Formula & Symmetry & System & Method & Result & measured \\
\hline
AgBiOSe & P4/nmm & +3% biaxial strain parallel to (110), zero out-of-plane strain & HSE06 & wavenumber of the lowest-lying optical phonon at the Brillouin zone centre (negative if imaginary) -57.43 1/cm & - \\
ZrTiGe & P4/nmm & - & PET-OMat-S (machine-learned potential) & bulk modulus 124 GPa & - \\
Al$_{7}$As$_{2}$Sb$_{5}$ & R3m & - & r2SCAN-L & formation energy per atom -0.34 eV atom⁻¹ & - \\
Mg$_{3}$Zn$_{2}$Se$_{2}$Te$_{3}$ & R3m & under biaxial strain of +1% in the (10$\bar{1}$0) plane & PBEsol & a-axis length 4.277 Å; cell length c 53.87 Å; theoretical density 4.305 g/cc; ⟨d$_{NN}$⟩ 2.597 Å; smallest first-neighbour distance of magnesium 2.582 Å; longest Mg bond length in the first coordination shell 2.804 Å & - \\
AlIn$_{3}$P$_{2}$AsSb & P1 & - & PBEsol+D3 & electron band mass 0.05 m_e & - \\
SnNb2O6 & C2/c & -4.5% biaxial strain in the (001) plane & PBEsol & cell volume per atom 12.2 Å³/atom & unstrained SnNb2O6 (C2/c): volume = 12.87 Å³/atom (diffraction) \\
CdInGa$_{4}$ & I$\bar{4}$m2 & - & r2SCAN & average DOS within approximately ±0.4 eV of the Fermi level 0.355 states/eV per atom; highest Gamma-point phonon wavenumber of the calculated cell 207.4 1/cm & - \\
AlScIn$_{2}$N$_{4}$ & Cmmm & - & LDA & computed lowest direct band-gap energy E$_{dir}$ 1.249 eV & - \\